According to PET-OMAD-S+D3(BJ) (machine-learned potential), CdCl2 (R-3m) has a V/N of 23.4 A^3/atom. In experiments on it, the volume is 24.94 Å³/atom (diffraction). At the DFT (LDA) level, Hg2CdZnS3Se (Pmm2, orthorhombic) shows a V/N of 23.7 A^3/atom.